SrPbTi2O6 [No. 25]
functional: r2SCAN
ΔE_f: -3.0 eV per atom

Rb2Li2ZrTe4 [No. 21]
functional: r2SCAN
hole eff. mass (directional harmonic avg.): 0.714 mₑ

BaAgO4 [No. 2]
functional: LAK
remark: doubtful: it includes the strain energy of another functional's geometry
ΔE_f: -1.1 eV per atom

BaSiN2 [No. 122]
functional: PBEsol+U
cell volume per atom: 14 Å³/atom
observed: BaSiN2 (Cmce): volume = 15.09 Å³/atom (150 K, diffraction)

Al4NSb3 [No. 121], +4.5% strain applied along the [110] axis
functional: r2SCAN
remark: without LO-TO splitting
top zone-centre optical mode: 547 cm⁻¹

Ti3Fe2Ga3 [P-62m]
functional: SevenNet-l3i5 (machine-learned potential)
cell volume per atom: 14 Å³/atom

ZrV2S5Se [No. 8]
functional: r2SCAN+rVV10
net magnetic moment μ: 0.2 Bohr magnetons per atom

ordered GaP0.8Sb0.2 [No. 119], keeping the Ga5As4Sb lattice
functional: GFN1-xTB (tight binding)
remark: without LO-TO splitting
top zone-centre optical mode: 305 cm⁻¹

LaInGe [No. 12]
functional: r2SCAN
cell volume per atom: 26 Å³/atom

YNi2B2C [I4/mmm], -1.2% biaxial strain in the (100) plane
functional: r2SCAN
computed energy band gap: 0.0 eV
observed: unstrained YNi2B2C (I4/mmm): band gap = 0 eV (a metal, no gap)

ScGaZnO4 [No. 160], (0001) biaxial strain, ε_∥ = +1.5%, ε_⊥ = 0
functional: r2SCAN
average nearest-neighbor distance ⟨d_NN⟩: 1.981 Å
minimum distance from Zn to its nearest neighbors: 1.973 Å
maximum first-shell bond length around zinc: 2.010 Å

Fe2Pt [No. 65], keeping the Fe2Co lattice
functional: vdW-DF2
DOS within ~0.2 eV of E_F: 1.187 states/eV per atom
spin polarization near the Fermi level: -31.20 %
maximum local spin moment: 2.554 Bohr magnetons